* tetragonal AgBO2 (I-42d, No. 122): HSE12s calculated electronic band gap 3.22 eV
* tetragonal MoRh3Ga2 (P4/mmm, No. 123): HSEsol minimum optical phonon frequency ω_min at the Γ point (imaginary modes negative) 102.7 cm^-1
* tetragonal RbKCaO2 (I4mm, No. 107): GGA-PBEsol minimum optical phonon frequency ω_min at the Γ point (imaginary modes negative) -182.6 cm^-1
* orthorhombic RbVTe3 (C222_1, No. 20): GGA-PBEsol density ρ 5.625 g/cm3, average nearest-neighbor distance ⟨d_NN⟩ 2.764 Å, unit cell dimension a 7.562 Å, lattice constant b 13.50 Å, lattice constant c 6.005 Å, mean distance between the rubidium site and the 12 closest atoms 3.812 Å
* orthorhombic AgCuZn2 (Pmmn, No. 59): r²SCAN V/N 14.1 Å³ per atom
* tetragonal AgIn3Ga2S4Se4 (P-4, No. 81): GGA-PBEsol V/N 24.8 Å³ per atom
* monoclinic ordered BCl0.5Br2.5 (Pm, No. 6), 4 GPa: HSE06+D3 unit cell dimension a 5.971 Å, lattice constant b 6.182 Å, lattice constant c 5.997 Å, density ρ 3.945 g/cm3, average nearest-neighbor distance ⟨d_NN⟩ 1.841 Å, shortest Cl nearest-neighbour distance 1.721 Å
* zeta′-Au5Sn, 15 GPa: HSE V/N 16.8 Å³ per atom [measured: Au5Sn (R32) at ambient pressure: volume = 17.88 Å³/atom (diffraction)]
* monoclinic ordered CuTa0.75Nb0.25O3 (C2, No. 5): r2SCAN+D3(BJ) (remark: doubtful) effective mass of electrons 2.08 m0
* tetragonal RbK2OCl (P4/mbm, No. 127): MACE-MPA-0+D3(BJ) (machine-learned potential) formation enthalpy -1.59 eV/atom
* rhombohedral InSb3SeTe5 (R3m, No. 160): rVV10 minimum optical phonon frequency ω_min at the Γ point (imaginary modes negative) 18.99 cm^-1
* orthorhombic CoNi3Si8 (Cmmm, No. 65): optB86b-vdW formation enthalpy -0.39 eV/atom